Calculated properties

At the N12 level, AsTe3 (space group P4/mmm) shows a volume of 28.2 Å³ per atom.
At the rigid-ion Morse (force field) level, rhombohedral BaO₃Ti (space group R3m, No. 160) (at 4 GPa) (remark: doubtful) shows a volume of 12.5 Å³ per atom. Experimentally, BaO3Ti (R3m) at ambient pressure has a volume of 12.83 Å³/atom (diffraction).
At the PBEsol level, SnAu₂InSb₂ (tin gold indium antimonide) (space group P-4m2, No. 115) shows a volume of 25.1 Å³ per atom.
At the HSE06 level, AlAs₂In₃Sb₂ (space group R3m, No. 160) shows a volume of 30.2 Å³ per atom.